{"formula": "D03-ordered Fe₃Al", "xc": "r2SCAN", "remark": "doubtful", "orbital contribution to the magnetic moment of the most magnetic element [Bohr magnetons]": 0.051}
{"formula": "YIr₂In", "sg": "P6₃/mmc, hexagonal", "case": "+4.5% axial strain in the [11̄00] direction", "xc": "r2SCAN", "remark": "doubtful: the average over energy may be far from the value at the Fermi level itself, and can even change the other way", "average DOS within approximately ±0.2 eV of the Fermi level [states/eV per atom]": 1.000}
{"formula": "W₃MoS₈", "sg": "Imm2, orthorhombic", "case": "at 4 GPa", "observed": "Mo0.25W0.75S2 (alloy, P63/mmc): band gap = 2.27 eV (1 layer, 300 K, scanning tunnelling spectroscopy)", "xc": "LDA", "calculated min. direct gap [eV]": 1.460}
{"formula": "Sr₄In₂Zn₆Sn₃Ge₅", "sg": "Fmm2, orthorhombic", "xc": "PET-MAD-S 1.6 (machine-learned potential)", "remark": "without LO-TO splitting", "maximum zone-center phonon frequency (no LO-TO splitting) [1/cm]": 219}
{"formula": "LiCdBN2", "sg": "I-4m2", "case": "on the lattice of LiMgBN2", "xc": "PET-OMAD-S (machine-learned potential)", "elastic stiffness coefficient c11 [GPa]": 123.0, "elastic stiffness coefficient c12 [GPa]": 158.2, "elastic stiffness coefficient c13 [GPa]": 150.7, "elastic stiffness coefficient c33 [GPa]": 194.2, "elastic stiffness coefficient c44 [GPa]": -19.38}
{"formula": "NbMo₂CrN₄", "sg": "P3m1, trigonal", "case": "P3m1 ordering, 14% unlike pairs", "xc": "LAK", "remark": "doubtful: it includes the strain energy of another functional's geometry", "energy difference ΔE with respect to the P3m1 arrangement having 9% dissimilar-atom pairs [meV atom⁻¹]": -2.706}
{"formula": "Ba₂Mg₆In", "sg": "P3̄m1, trigonal", "xc": "HISS", "average DOS within approximately ±0.2 eV of the Fermi level [states/eV per atom]": 0.474}
{"formula": "Pd₁₂AuSn₃", "sg": "P4/mmm, tetragonal", "case": "+2% axial strain in the [001] direction", "xc": "r2SCAN", "cell parameter a [angstrom]": 3.974, "c lattice constant [angstrom]": 16.24, "crystal density [g/cc]": 11.85, "average nearest-neighbor distance [angstrom]": 2.804, "shortest Pd nearest-neighbour distance [angstrom]": 2.794, "largest Pd–ligand distance in the first coordination shell [angstrom]": 2.877}
{"formula": "Pb₂Sn₂MgS₅", "sg": "R3m, rhombohedral", "case": "at 2 GPa", "xc": "r2SCAN", "cell parameter a [angstrom]": 4.017, "c lattice constant [angstrom]": 50.04, "crystal density [g/cc]": 5.960, "average nearest-neighbor distance [angstrom]": 2.818, "shortest S nearest-neighbour distance [angstrom]": 2.671, "largest S–ligand distance in the first coordination shell [angstrom]": 2.969}
{"formula": "Cd₃MgS₃Te", "sg": "Amm2, orthorhombic", "xc": "LDA", "calculated bandgap energy [eV]": 0.00}
{"formula": "Pt₂Al", "sg": "Pmma, orthorhombic", "xc": "r2SCAN+rVV10", "average DOS within approximately ±0.4 eV of the Fermi level [states/eV per atom]": 0.235}
{"formula": "HfZr₂PdNi₃As₄", "sg": "Pm, monoclinic", "xc": "PBEsol", "formation energy [eV atom⁻¹]": -0.84}